1. Zr₃HfSe₂S₆ (C2): r²SCAN mean bond length at the S site for 3-fold coordination 2.557 Å, mean bond length at the Se site for 3-fold coordination 2.626 Å
2. WSeS (P6̄m2), P dopant on a S site (P_S), 1-in-8 replacement: rev-vdW-DF2 calculated largest energy gap near the Fermi level 0.580 eV, calculated energy gap between occupied and unoccupied states 0.000 eV [observed: WSeS (P3m1): optical gap = 1.84 eV (film, 1 layer, photoluminescence band centre)]
3. PtSnS₂Se₂ (Imm2): PET-MAD-S 1.6 (machine-learned potential) heat of formation -0.46 eV per atom
4. AlZnPd₄ (100) (Pmn2₁), 4.1-Å-thick slab: PBE (remark: doubtful) DOS within ~0.2 eV of EF 0.387 states/eV per atom
5. MnMgO₂ (C2/m), Cr dopant on a Mn site (Cr_Mn), 1-in-8 replacement: PBEsol+U total spin magnetic moment of the cell 1.001 Bohr magnetons, maximum atom-resolved spin moment 4.595 Bohr magnetons
6. MoSeTe (R3m), ultrathin sheet, thickness of 5 layers: PBE+D3(BJ) calculated bandgap 0.00 eV
7. Zr₃HfCN₃ (P3m1): r²SCAN DOS within ~0.4 eV of EF 0.248 states/eV per atom
8. FeNi₃ (100) (I4/mmm), 3.5-Å-thick slab: PBE net magnetic moment μ 1.28 μB per atom
9. γ-AlH₃: r²SCAN+D3(BJ) calculated largest energy gap near the Fermi level 3.779 eV, calculated energy gap between occupied and unoccupied states 3.779 eV [observed: AlH3 (R-3c): optical gap = 3.72 eV (powder, UV-vis diffuse reflectance absorption edge)]
10. fluorite-type CoSi₂ (111), 15.4-Å-thick slab: PBEsol DOS within ~0.2 eV of EF 0.458 states/eV per atom
11. AuPd₃Ca₂Si₄ (C222): PBEsol mean bond length at the Au site for 4-fold coordination 2.508 Å
12. VWCrN3 (P3m1), C substituting for N (next to 3 Cr and 3 W), 8.33% C: r²SCAN length of lattice vector a 2.792 Å, unit cell dimension c 8.038 Å, average distance from the impurity site to the 6 nearest atoms 2.102 Å, per-atom volume change ΔV/V0 0.114 %
13. Zr₄HfC₂N₃ (Cm), P dopant on a C site (P_C) (next to 2 Hf and 4 Zr), 1-in-6 replacement: PBE ΔE_sub 1.18 eV
14. TaCuO₃ (112̄0) (R3̄c), 5.2-Å-thick slab: RPBE (remark: doubtful: it includes the strain energy of another functional's geometry) surface energy per unit area 0.56 J/m^2
15. TiHf₂ZrO₈ (C222): PBE mean bond length at the Hf site for 6-fold coordination 2.082 Å
16. AlGaNP (P3m1): SevenNet-l3i5 (machine-learned potential) bulk elastic modulus 90 GPa
17. Ba2ZrTiO6 (P4mm), neutral O vacancy (next to 2 Zr), 40-atom cell: LDA (remark: doubtful: the moment doesn't fit the electron count, so bands are partly filled on this k-mesh) total spin magnetic moment of the cell 0.680 Bohr magnetons, maximum atom-resolved spin moment 0.035 Bohr magnetons
18. rocksalt TiN (Fm3̄m): LDA DOS within ~0.2 eV of EF 0.422 states/eV per atom, mean Fermi velocity ⟨vF⟩ 7.060 10⁵ m/s
19. FeAsS (010) (P2₁/c), 8.4-Å-thick slab: PBE (remark: doubtful: it includes the strain energy of another functional's geometry) surface energy per unit area 1.17 J/m^2
20. Sn₄CuAu₃ (P3̄m1), As dopant on a Sn site (As_Sn) (next to 3 Au and 3 Cu), 1-in-16 replacement: PBE (remark: doubtful) ΔE_sub 0.59 eV
21. Ti₂HfN₃ (P2/m): r²SCAN DOS within ~0.4 eV of EF 0.399 states/eV per atom
22. Hf3ZrN4 (C2/m), (010) surface, 4.8 Å film: PBEsol vacuum work function 3.61 eV
23. Th₂AsPTe₂ (P4̄m2): r²SCAN+SOC atomic volume 27.1 Å^3/atom
24. Si8GeCSn6 (Amm2): SCAN (remark: doubtful: it includes the strain energy of another functional's geometry) energy of mixing ΔE_mix (reference states: Si₄GeSn₃ and Si₄CSn₃, both in space group Pmm2) -5.155 meV per atom
25. Al₂InSc₂N₅ (Cm): PBE heat of formation -1.05 eV per atom
26. SnPd₂Ge (100) (Pmn2₁), 5.4-Å-thick slab: PBEsol vacuum work function 4.45 eV
27. fcc Ti (001), 10.3-Å-thick slab: LDA DOS within ~0.2 eV of EF 1.888 states/eV per atom
28. AlY₂Si₂ (C2/m), neutral Al on the Y site (Al_Y), 35-atom supercell: r²SCAN+SOC DOS within ~0.4 eV of EF 0.392 states/eV per atom
29. Ge5Si7 (P3m1), neutral Si vacancy (site 6 of 7), 36-atom cell, Si-rich: PET-OMat-S (machine-learned potential) energy of formation 2.21 eV
30. Cu3Au-type Pt₃Mn (111), 4.5-Å-thick slab: PBEsol surface energy per unit area 2.01 J/m^2
31. Sn3PtS3Se3Te2 (Pm): MACE-MPA-0 (machine-learned potential) (remark: doubtful: it relaxed to a cell whose proportions differ from the given one's by over 8%) maximum phonon frequency at Γ (simulation cell) 303.1 1/cm
32. TiZr₂HfN₄ (P2/m): TPSS DOS within ~0.4 eV of EF 0.347 states/eV per atom